DFT results

| Formula | Symmetry | System | Functional | Result | lab value |
|---|---|---|---|---|---|
| Zr4TiTc4 | I4/mmm | - | DFT-r2SCAN | mean atomic volume 17.7 Å³ per atom | - |
| Rb2Se2 | P-62m | - | DFT-HSE06 | theoretical VBM–CBM gap 1.87 eV | - |
| BaAl(BO₃)F₂ | P6̄2c, No. 190 | - | DFT-HSE06 | theoretical min. direct gap 8.40 eV | optical gap = 7.52 eV (UV absorption edge) |
| Cu₂ZrSeI₄ | I4, No. 79 | - | r2SCAN+rVV10 | ΔEf -0.60 eV atom⁻¹ | - |
| Sc₂SeI₂ | P3̄m1, No. 164 | wavelength: 633, thickness: 10 | r2SCAN, for the best-conducting or the mean polarisation | energy ħω_pl of the lowest plasma resonance (highest-conductivity or mean polarisation) 17.88 eV | - |
| NaHoIn₆ | P4/mmm, No. 123 | - | DFT-r2SCAN | mass per unit volume 7.44 g cm⁻³; signed distance to the hull of all other phases (positive above) 33 meV per atom; Fermi-level density of states 0.40 per eV per atom | - |
| Li₂Al₂Te₃Se | C2, No. 5 | - | DFT-HSE06 | theoretical min. direct gap 3.13 eV | - |
| BaBe₂SiP | I4mm, No. 107 | - | DFT-PBEsol | ΔEf -0.38 eV atom⁻¹ | - |
| CsSnF₃ | R3m, No. 160 | - | DFT-HSE06 | theoretical min. direct gap 3.95 eV | - |
| Nd₂Sb₃Te | P4mm, No. 99 | - | r2SCAN+rVV10 | mean atomic volume 29.4 Å³ per atom | - |
| CaAuIn₂ | Cmcm, No. 63 | - | r2SCAN+rVV10 | width of the hyperbolic energy window 0.00 eV; CIELAB chroma C*ab 5; L* 80; CIE a* 1; b* -5; smallest principal value of ħω_p 4.14 eV | - |
| Zn₂NCl | Pna2₁, No. 33 | - | r2SCAN+rVV10 | mean atomic volume 16.4 Å³ per atom | - |
| CaCl2 | I41/amd | - | DFT-HSE06 | theoretical min. direct gap 7.30 eV; mass per unit volume 1.94 g cm⁻³; signed distance to the hull of all other phases (positive above) 15 meV per atom | CaCl2 (Pnnm): band gap = 10.5 eV (single crystal, XPS and quantum yield); CaCl2 (hydrophilite, Pnnm): density = 2.17 g/cm³ (synthetic, calculated from lattice constants, X-ray cell) |
| NaSbO₂ | C2/c, No. 15 | - | evGW0 from r2SCAN | smallest direct gap from eigenvalue self-consistent GW0 3.31 eV | - |
| Tl₄TiO₄ | I4₁/a, No. 88 | - | r2SCAN, averaged at 300 K | ⟨mh*⟩ 2.33 m_0 | - |
| W2Se3S | P-6m2 | - | the Wannier-Mott model (on r2SCAN's masses and permittivity) | Wannier-Mott exciton radius 18.2 Å; Wannier–Mott exciton Rydberg energy Ry* 0.036 eV | - |
| antiperovskite Mg₃SbN | - | - | r2SCAN+rVV10 | total (electronic + ionic) dielectric constant 24.4 | - |
| CaBiI | Cmcm, No. 63 | - | r2SCAN+rVV10 | mass per unit volume 5.71 g cm⁻³; signed distance to the hull of all other phases (positive above) 86 meV per atom; cohesive energy of the solid 3.22 eV atom⁻¹; Fermi-level density of states 0.20 per eV per atom | - |
| LiIr₃ | Imm2, No. 44 | - | DFT-r2SCAN | total magnetic moment per atom 0.00 μB/atom | - |
| HfSnB | P-6m2 | - | DFT-r2SCAN | mean atomic volume 16.6 Å³ per atom | - |
| CaBeGe | P4/nmm, No. 129 | compare: mixture | RPBE | RPBE band gap 0.00 eV | - |
| cubic CsPbF3 | Pm-3m | - | DFT-HSE06 | theoretical VBM–CBM gap 3.71 eV | - |
| rhombohedral NaAsF₆ | R3̄, No. 148 | - | a symmetry test for piezoelectricity | magnitude of the longitudinal piezoelectric coefficient d33 along c 0.0 pC/N; maximum electromechanical coupling coefficient k_t² 0.0 %; maximum longitudinal piezoelectric strain coefficient 0.0 pC/N; piezoelectric coefficient e33 along the direction of its maximum 0.00 C m⁻²; maximum e31,f 0.00 C m⁻²; piezoelectric voltage coefficient g33 along the direction of its maximum 0 mV m/N | - |
| Lu₂TeS₂ | Immm, No. 71 | - | DFT-r2SCAN | mass per unit volume 6.39 g cm⁻³; signed distance to the hull of all other phases (positive above) 3 meV per atom; cohesive energy of the solid 5.43 eV atom⁻¹ | - |